ordered Ge0.3Si0.7 [Imm2], As(Ge) center (site 1 of 3), x_As = 6.67% by DFT-PBEsol -> lattice constant a 3.895 Å, lattice constant b 3.891 Å, lattice constant c 27.36 Å, mean distance from the doped site to its 4 nearest neighbours 2.449 Å, change in volume per atom -0.195 %
wurtzite gallium mononitride(10-10) surface [P63mc], 11.0 Å thick layer by DFT (LDA) -> electron affinity 4.44 eV [observed: electron affinity 4.06 eV ((10-10) face, scanning tunnelling spectroscopy in vacuum)]
SnHfO4 [Cmmm], F(O) center (next to 2 Hf and 1 Sn), 1 out of 16 by DFT-PBE -> lattice constant a 6.985 Å, lattice constant b 6.897 Å, lattice constant c 3.252 Å, mean distance from the doped site to its 3 nearest neighbours 2.271 Å, change in volume per atom 2.964 %
diamond-cubic germanium(001) surface [Fd-3m], d_slab = 7.1 Å, hydrogen termination by DFT-PBEsol -> surface energy relative to the bulk and H2 molecules 0.598 J/m²